1. CaF₆Nb (R3̄m, No. 166): r2SCAN average volume per atom 19 Å3/atom
2. Nd2Ru2Al2B (I4/mmm): r2SCAN average volume per atom 20 Å3/atom
3. I-copper tungsten sulfide (I4̄2m, No. 121): rev-vdW-DF2 average volume per atom 21 Å3/atom
4. Ba2SrO3 (Immm): r2SCAN average volume per atom 20 Å3/atom
5. Ba₂In₂O₃Sc₆Y₂Zn₂ (I4/mmm, No. 139): r2SCAN average volume per atom 22 Å3/atom
6. La₄Pb₆S₂₂Sr₂V₅ (P1̄, No. 2): r²SCAN+rVV10 average volume per atom 23 Å3/atom
7. Mn2FeGa2Al (Pmm2): r2SCAN average volume per atom 14 Å3/atom
8. guanajuatite (bismuth triselenide): optB88-vdW average volume per atom 29 Å3/atom [observed: volume 28.11 Å³/atom (diffraction)]